NbAl5 [P6_322, No. 182] / PET-OMAD-S (machine-learned potential) (remark: without LO-TO splitting) / maximum zone-center phonon frequency (no LO-TO splitting) 360 1/cm
WNi2Al [Fm-3m, No. 225], under 16 GPa / EAM (force field) (remark: without LO-TO splitting) / maximum zone-center phonon frequency (no LO-TO splitting) 329 1/cm
PbZrO2Se [P4/mmm, No. 123], under 2.5 GPa / DFT (PBE) (remark: without LO-TO splitting) / maximum zone-center phonon frequency (no LO-TO splitting) 403 1/cm
WGe2 [I4/mmm], on the lattice of WSi2 / PET-MAD-S 1.6 (machine-learned potential) (remark: without LO-TO splitting) / maximum zone-center phonon frequency (no LO-TO splitting) 323 1/cm
ZnH2O2, sheet / PET-OMat-S (machine-learned potential) (remark: without LO-TO splitting) / maximum zone-center phonon frequency (no LO-TO splitting) 3787 1/cm
ZnInGe [F-43m] / PET-OMAD-S (machine-learned potential) (remark: without LO-TO splitting) / maximum zone-center phonon frequency (no LO-TO splitting) 134 1/cm
barium hexaboride [Pm-3m, No. 221], biaxially strained by -3.6% in the (110) plane, cell otherwise fixed / PBE+D3(BJ) (remark: without LO-TO splitting) / maximum zone-center phonon frequency (no LO-TO splitting) 1239 1/cm
Ga4N3P [P-43m, No. 215], using the Al4N3P cell parameters / r2SCAN meta-GGA (remark: without LO-TO splitting) / maximum zone-center phonon frequency (no LO-TO splitting) 613 1/cm
NbS2 [P-3m1], +1% biaxial strain in the (0001) plane / GFN1-xTB (tight binding) (remark: without LO-TO splitting) / maximum zone-center phonon frequency (no LO-TO splitting) 347 1/cm; vs measured: unstrained NbS2 (3-layer polytype, R3m): highest zone-centre phonon = 450 cm⁻¹ (Raman spectroscopy)
WZ indium(III) arsenide, +1.2% (11-20) biaxial strain / SevenNet-l3i5 (machine-learned potential) (remark: without LO-TO splitting) / maximum zone-center phonon frequency (no LO-TO splitting) 201 1/cm; vs measured: InAs (P63mc): highest zone-centre phonon = 217.2 cm⁻¹ (nanostructure, 78 K, Raman scattering)
CaH2O2, sheet, -3% biaxial strain in its plane / r2SCAN meta-GGA (remark: without LO-TO splitting) / maximum zone-center phonon frequency (no LO-TO splitting) 3897 1/cm
Ru3Co2Ni [P4/mmm, No. 123] / SevenNet-l3i5 (machine-learned potential) (remark: without LO-TO splitting) / maximum zone-center phonon frequency (no LO-TO splitting) 246 1/cm
half-Heusler titanium cobalt antimonide [F-43m, No. 216], under 2 GPa / LDA+U+SOC (remark: without LO-TO splitting) / maximum zone-center phonon frequency (no LO-TO splitting) 272 1/cm; vs measured: TiCoSb (half-Heusler, F-43m) at ambient pressure: highest zone-centre phonon = 264 cm⁻¹ (300 K, Raman spectroscopy)
Ba2YNbO6 [P4/mmm] / SevenNet-l3i5 (machine-learned potential) (remark: without LO-TO splitting) / maximum zone-center phonon frequency (no LO-TO splitting) 753 1/cm; vs measured: Ba2YNbO6 (Fm-3m): highest zone-centre phonon = 806 cm⁻¹ (powder, Raman)
cubic boron arsenide, biaxially strained by -2.4% in the (001) plane, cell otherwise fixed / RPBE (remark: without LO-TO splitting) / maximum zone-center phonon frequency (no LO-TO splitting) 694 1/cm; vs measured: unstrained BAs (zinc blende, F-43m): highest zone-centre phonon = 698 cm⁻¹ (single crystal, 294 K, Raman spectroscopy)
ordered Si0.5Ge0.5 [P3m1, No. 156], -1% uniaxial deformation along [0001] / PET-OMAD-S (machine-learned potential) (remark: without LO-TO splitting) / maximum zone-center phonon frequency (no LO-TO splitting) 475 1/cm; vs measured: Si0.5Ge0.5 (diamond-type random alloy, Fd-3m): highest zone-centre phonon = 490 cm⁻¹ (film, 300 K, Raman scattering)
ordered ZnSe0.875Te0.125 [R3m, No. 160] / Stillinger-Weber (force field) (remark: without LO-TO splitting) / maximum zone-center phonon frequency (no LO-TO splitting) 332 1/cm
PbCd2S2Se [P3m1, No. 156] / PET-MAD-S 1.6 (machine-learned potential) (remark: without LO-TO splitting) / maximum zone-center phonon frequency (no LO-TO splitting) 286 1/cm
SnBi2Se4 [I-4m2, No. 119] / PET-OMat-S (machine-learned potential) (remark: without LO-TO splitting) / maximum zone-center phonon frequency (no LO-TO splitting) 135 1/cm
ordered Hg0.25Cd0.75S0.5Se0.5 [P3m1, No. 156], +3% (0001) biaxial strain / r2SCAN meta-GGA (remark: without LO-TO splitting) / maximum zone-center phonon frequency (no LO-TO splitting) 274 1/cm
SnSSe, two-dimensional structure / DFT (PBE) (remark: without LO-TO splitting) / maximum zone-center phonon frequency (no LO-TO splitting) 315 1/cm
C [Fd-3m], -2% biaxial strain in the (001) plane / AIREBO (force field) (remark: without LO-TO splitting) / maximum zone-center phonon frequency (no LO-TO splitting) 1735 1/cm; vs measured: unstrained C (diamond, Fd-3m): highest zone-centre phonon = 1332 cm⁻¹ (single crystal, T2g, Raman)
Cd2HgS3 [Imm2], -2.25% biaxial strain in the (001) plane / r2SCAN meta-GGA (remark: without LO-TO splitting) / maximum zone-center phonon frequency (no LO-TO splitting) 293 1/cm
Heusler LuCu2In / vdW-DF-cx (remark: without LO-TO splitting) / maximum zone-center phonon frequency (no LO-TO splitting) 178 1/cm
tetradymite-type Sb2SeTe2, -1.6% (0001) biaxial strain / PBE+D3(BJ) (remark: without LO-TO splitting) / maximum zone-center phonon frequency (no LO-TO splitting) 186 1/cm; vs measured: unstrained Sb2SeTe2 (rhombohedral tetradymite-type, R-3m): highest zone-centre phonon = 168 cm⁻¹ (300 K, polarised micro-Raman)
ordered Cs0.5Rb0.5Os2O6 [I-4m2, No. 119] / MACE-MPA-0 (machine-learned potential) (remark: doubtful; without LO-TO splitting) / maximum zone-center phonon frequency (no LO-TO splitting) 641 1/cm
rutile zinc difluoride, +2.4% (001) biaxial strain / PET-OMAD-S (machine-learned potential) (remark: without LO-TO splitting) / maximum zone-center phonon frequency (no LO-TO splitting) 478 1/cm; vs measured: unstrained ZnF2 (rutile, P42/mnm): highest zone-centre phonon = 522 cm⁻¹ (single crystal, B2g, Raman)
rhombohedral Sb [R-3m] / r2SCAN meta-GGA (remark: without LO-TO splitting) / maximum zone-center phonon frequency (no LO-TO splitting) 157 1/cm; vs measured: highest zone-centre phonon = 149.8 cm⁻¹ (A7 (Sb-I), 300 K, Raman spectroscopy)
FeCdIn8 [C222, No. 21] / SevenNet-l3i5 (machine-learned potential) (remark: doubtful: it relaxed to a cell whose proportions differ from the given one's by over 8%; without LO-TO splitting) / maximum zone-center phonon frequency (no LO-TO splitting) 158 1/cm
cubic strontium titanium oxide [Pm-3m, No. 221], -1.5% uniaxial deformation along [001] / DFT (PBEsol) (remark: without LO-TO splitting) / maximum zone-center phonon frequency (no LO-TO splitting) 565 1/cm; vs measured: unstrained SrTiO3 (cubic perovskite, Pm-3m): highest zone-centre phonon = 546 cm⁻¹ (earlier experimental reports)
NbSe2, sheet, on the lattice of NbS2 / DFT (PBEsol) (remark: without LO-TO splitting) / maximum zone-center phonon frequency (no LO-TO splitting) 318 1/cm
GaAl2As3 [P3m1] / DFT (PBE) (remark: without LO-TO splitting) / maximum zone-center phonon frequency (no LO-TO splitting) 360 1/cm